First-principles data

We ran evGW0 from r²SCAN on (CS2)(S12) (space group R-3m) and found that its smallest direct gap from eigenvalue self-consistent GW0 is 4.40 eV.

When La6Zn2O6Te2Se3 (space group Imm2) is calculated with evGW0 from r²SCAN, the smallest direct gap from eigenvalue self-consistent GW0 is 3.36 eV.

We ran evGW0 from r²SCAN on 6H-silicon carbide (space group P6_3mc) and found that its smallest direct gap from eigenvalue self-consistent GW0 is 4.58 eV. When SiC (cubic, F-43m) is measured, the smallest direct gap is 6.0 eV (300 K).

When LiAl7As6S2 (space group Pmc2_1) is calculated with evGW0 from r²SCAN, the smallest direct gap from eigenvalue self-consistent GW0 is 3.15 eV.

We ran evGW0 from r²SCAN on Ba3SrGa2Sb2O12 (space group R3m) and found that its smallest direct gap from eigenvalue self-consistent GW0 is 4.65 eV.

We ran evGW0 from r²SCAN on alpha-zinc diphosphide (space group P4_32_12) and found that its smallest direct gap from eigenvalue self-consistent GW0 is 2.48 eV. Experiment gives it a smallest direct gap of 2.46 eV (at an unstated temperature).

We ran evGW0 from r²SCAN on alpha-tantalum oxyphosphate and found that its smallest direct gap from eigenvalue self-consistent GW0 is 7.19 eV.

We ran evGW0 from r²SCAN on PdSiB2O6 (space group I-42d) and found that its smallest direct gap from eigenvalue self-consistent GW0 is 5.27 eV.

We ran evGW0 from r²SCAN on CaMgAl4C4 (space group P-3m1) and found that its smallest direct gap from eigenvalue self-consistent GW0 is 2.97 eV.

We ran evGW0 from r²SCAN on tetragonal spinel zinc germanate and found that its smallest direct gap from eigenvalue self-consistent GW0 is 4.67 eV. In the lab, Zn2GeO4 (R-3) shows a band gap of 4.68 eV.

When HgRh2S4 (space group Fd-3m) is calculated with evGW0 from r²SCAN, the smallest direct gap from eigenvalue self-consistent GW0 is 1.46 eV.

We ran evGW0 from r²SCAN on calcium indate (CaIn2O4) (space group Fd-3m) and found that its smallest direct gap from eigenvalue self-consistent GW0 is 4.25 eV. In experiments on CaIn2O4 (orthorhombic, Pnma), the band gap is 3.88 eV (powder, diffuse reflectance).

We ran evGW0 from r²SCAN on As2O5 (space group C2/c) and found that its smallest direct gap from eigenvalue self-consistent GW0 is 5.10 eV.

We ran evGW0 from r²SCAN on Mg18GeSe6S13 (space group P1) and found that its smallest direct gap from eigenvalue self-consistent GW0 is 3.97 eV.

When HgZn2Si3As6 (space group C2) is calculated with evGW0 from r²SCAN, the smallest direct gap from eigenvalue self-consistent GW0 is 1.61 eV.

When Ge2SiO6 (space group P4_2/mnm) is calculated with evGW0 from r²SCAN, the smallest direct gap from eigenvalue self-consistent GW0 is 5.97 eV.

We ran evGW0 from r²SCAN on CsBiO(SO4) (space group P-1) and found that its smallest direct gap from eigenvalue self-consistent GW0 is 6.83 eV.

We ran evGW0 from r²SCAN on ordered Ge0.75Si0.25O2 (space group Cmmm) and found that its smallest direct gap from eigenvalue self-consistent GW0 is 5.57 eV.

We ran evGW0 from r²SCAN on ordered In0.25Al0.75P (space group Pmc2_1) and found that its smallest direct gap from eigenvalue self-consistent GW0 is 2.97 eV.

When La2HfZrTa2O12 (space group Pc) is calculated with evGW0 from r²SCAN, the smallest direct gap from eigenvalue self-consistent GW0 is 6.60 eV.

When chalcopyrite lithium thioindate (space group I-42d) is calculated with evGW0 from r²SCAN, the smallest direct gap from eigenvalue self-consistent GW0 is 4.08 eV. Measurements on LiInS2 (Pna21) find a band gap of 3.57 eV (298 K).

We ran evGW0 from r²SCAN on sodium niobate (NaNbO3) (space group P2_12_12_1) and found that its smallest direct gap from eigenvalue self-consistent GW0 is 4.30 eV. Experiment gives NaNbO3 (Pbcm) a smallest direct gap of 4.45 eV (295 K, spectroscopic ellipsometry).

When lanthanum tungsten nitride (LaWN3) (space group R3c) is calculated with evGW0 from r²SCAN, the smallest direct gap from eigenvalue self-consistent GW0 is 2.28 eV. When it is measured, the smallest direct gap is 2.2 eV (powder).

When 2H-MoTe2 (space group P63/mmc) is calculated with evGW0 from r²SCAN, the smallest direct gap from eigenvalue self-consistent GW0 is 1.32 eV. In experiments on it, the smallest direct gap is 1.03 eV (room-temperature photoluminescence).

We ran evGW0 from r²SCAN on MgSnP2 (space group Pna2_1) and found that its smallest direct gap from eigenvalue self-consistent GW0 is 2.51 eV.

When Ca3HfP2Se2 (space group R-3m) is calculated with evGW0 from r²SCAN, the smallest direct gap from eigenvalue self-consistent GW0 is 1.84 eV.

We ran evGW0 from r²SCAN on Ga2HfSe4 (space group R3m) and found that its smallest direct gap from eigenvalue self-consistent GW0 is 2.54 eV.

We ran evGW0 from r²SCAN on BaP10 (space group Cmc2_1) and found that its smallest direct gap from eigenvalue self-consistent GW0 is 2.21 eV.

We ran evGW0 from r²SCAN on Sr2TiSnN4 (space group I-4) and found that its smallest direct gap from eigenvalue self-consistent GW0 is 3.80 eV.

When Sr2PtO4 (space group Pbca) is calculated with evGW0 from r²SCAN, the smallest direct gap from eigenvalue self-consistent GW0 is 2.33 eV.

When Cu3Zn2SbO6 (space group C2/m) is calculated with evGW0 from r²SCAN, the smallest direct gap from eigenvalue self-consistent GW0 is 1.97 eV.

When HfSnO3 (space group R-3) is calculated with evGW0 from r²SCAN, the smallest direct gap from eigenvalue self-consistent GW0 is 5.47 eV.